crystal  symmetry  case  method  mean atomic volume [Å³/atom]  lab value
Nb3SnO6  P6322, #182  -  MACE-MPA-0 (machine-learned potential)  14.6  -
Mg5SSeTe3  R3m  -1.2% uniaxial strain along [1-100]  MACE-MPA-0+D3(BJ) (machine-learned potential)  29.3  -
LiLuNiSi  F-43m  -  SCAN  14.0  -
PtPdLiGa  P4mm, #99  -  optB86b-vdW  13.8  -
MgSn3PbSe5  Cm  +0.5% uniaxial strain along [001]  HSE06 hybrid DFT  26.7  -
UNi2Si2  P4/nmm  -  GGA-PBEsol  14.3  UNi2Si2 (I4/mmm): volume = 15.01 Å³/atom (diffraction)
Fe3Ni  P4/mmm, #123  -  MACE-MPA-0 (machine-learned potential)  11.8  -
A15 Cr3Ge  -  -  mBEEF  11.4  -